DFT results

compound & symmetry & case & observed & theory & remark & result \\
\hline
Ce6 S17 Si4 & P$\bar{1}$ & - & - & BLYP & - & net magnetization 0.0 μ_B/atom \\
B6 La1 Ni12 & Cmc2$_{1}$ & - & - & optB86b-vdW & - & formation enthalpy -0.4 eV atom⁻¹ \\
O21 Pb4 Se6 V2 & Fdd2 & - & a = 12.215, b = 25.029, c = 13.015 Å (296 K, diffraction, on the paper's own axes) & r2SCAN meta-GGA & - & a-axis lattice constant 12.310 angstrom; b 25.043 angstrom \\
hcp Hf & P6$_{3}$/mmc & - & shear modulus = 55.8 GPa (polycrystal average from elastic constants), Young's modulus = 142.9 GPa (polycrystal average from elastic constants), Poisson's ratio = 0.281 (single crystal, Hill average of measured single-crystal constants), C11 = 188.1 GPa (hexagonal, single crystal, 298 K), C12 = 77 GPa (hexagonal, single crystal, 298 K), C13 = 66 GPa (experimental value quoted from Landolt-Börnstein) & HSE06 hybrid DFT & - & G$_{iso}$ 72.1 GPa; polycrystalline Young's modulus E 178 GPa; isotropic Poisson's ratio 0.233; elastic constant C$_{11}$ 204 GPa; elastic constant C$_{12}$ 67.7 GPa; elastic constant C$_{13}$ 60.4 GPa \\
CsCl-type CsBr & Pm-3m & - & zone-centre TO phonon = 74 cm⁻¹ (CsCl structure, 300 K, inelastic neutron scattering) & HSEsol & - & frequency of the q = 0 transverse optical mode 69.8 cm⁻¹ \\
L21 Pd$_{2}$HfIn & - & - & - & r2SCAN0 & - & net magnetization 0.0 μ_B/atom \\
Cu3 K3 S7 Th2 & Cmcm & - & Cu3 K3 S7 Th2 (Pbcn): volume = 23.32 Å³/atom (273 K, diffraction) & revTPSS & - & cell volume per atom 24 Å3/atom \\
gamma-TiAl & - & - & TiAl (tetragonal P4/mmm): a = 2.831, c = 4.067 Å (phase in multiphase Ta-doped Ti-Al alloy, XRD Rietveld refinement) & LAK & - & a-axis lattice constant 2.825 angstrom; c 4.134 angstrom \\
Ba2 Ga1 Te5 Y1 & Cmc2$_{1}$ & - & volume = 34.73 Å³/atom (153 K, diffraction) & r2SCAN meta-GGA & - & cell volume per atom 36 Å3/atom \\
B4 C1 & Cm & - & - & r2SCAN0 & in the model cell's axes, which needn't be the real crystal's & elastic constant C$_{11}$ 544 GPa; elastic constant C$_{12}$ 100 GPa; elastic constant C$_{13}$ 94.6 GPa; elastic constant C$_{33}$ 603 GPa; elastic constant C$_{44}$ 226 GPa; elastic constant C$_{66}$ 208 GPa \\
α′-Ga$_{2}$S$_{3}$ & Cc & - & highest zone-centre phonon = 411 cm⁻¹ (powder, infrared spectroscopy) & r2SCAN, harmonic & without LO-TO splitting & highest phonon wavenumber at q = 0 (without LO–TO splitting) 405 cm⁻¹ \\
zircon-type HoPO$_{4}$ & - & - & Young's modulus = 170 GPa (polycrystal, 98% dense), Poisson's ratio = 0.299 (polycrystal, 98% dense) & r2SCAN+D4 & - & G$_{iso}$ 71.4 GPa; polycrystalline Young's modulus E 187 GPa; isotropic Poisson's ratio 0.309; elastic constant C$_{11}$ 310 GPa; elastic constant C$_{12}$ 33.3 GPa; elastic constant C$_{13}$ 106 GPa \\
AlB2-type TiB2 & P6/mmm & - & a = 3.03, c = 3.23 Å & r2SCAN0 & - & a-axis lattice constant 3.010 angstrom; c 3.199 angstrom \\
zircon-type TmPO$_{4}$ & - & - & - & B3LYP & 4f levels left out & calculated energy gap 8.3 eV \\
BaGd2ZnO5 & Pnma & - & static permittivity = 17.2 (ceramic, at 9.8 GHz) & HSE06+D3 & - & static k value 20 \\
inyoite (CaB$_{3}$O$_{3}$(OH)$_{5}$·4H$_{2}$O) & - & - & - & r2SCAN+rVV10 & - & G$_{iso}$ 14.1 GPa; polycrystalline Young's modulus E 37.2 GPa; isotropic Poisson's ratio 0.319; elastic constant C$_{11}$ 59.1 GPa; elastic constant C$_{12}$ 18.5 GPa; elastic constant C$_{13}$ 24.6 GPa \\
full-Heusler Co$_{2}$FeGa & - & - & formation enthalpy = -103 kJ/mol (give or take 0.027, at 298 K, by direct synthesis calorimetry) & r2SCAN0 & - & formation enthalpy -0.3 eV atom⁻¹ \\
Cl5 Hg7 In1 S6 & P$\bar{1}$ & - & - & optB86b-vdW & - & a-axis lattice constant 7.469 angstrom; b 10.463 angstrom; c 13.817 angstrom; unit-cell parameter α 109.02 deg; β angle 105.38 deg; γ 93.32 deg \\
Ba4Ga4SnSe12 & P-421c & on the r2SCAN+rVV10 structure & band gap = 2.16 eV (tetragonal) & DD-r2SCANH with spin-orbit coupling & - & calculated energy gap 2.8 eV \\
O4 Pb3 & P4$_{2}$/mbc & using the r²SCAN-relaxed structure & - & DD-r2SCANH with spin-orbit coupling & - & calculated min. direct gap 2.63 eV \\
Te1 Zn1 & - & - & formation enthalpy = -28.5 kcal/mol (298 K) & DFT-LDA & - & formation enthalpy -0.4 eV atom⁻¹ \\
cubic Laves phase SmRh$_{2}$ & - & - & saturation moment per atom = 0.177 μB (cubic Laves) & optB88-vdW & 4f moments left out & net magnetization 0.0 μ_B/atom \\
scheelite-type SrMoO$_{4}$ & I4$_{1}$/a & - & - & r2SCAN+rVV10 & - & calculated energy gap 4.1 eV \\
CsTmCdTe3 & Cmcm & - & volume = 36.54 Å³/atom (293 K, diffraction) & AM05 & - & cell volume per atom 37 Å3/atom \\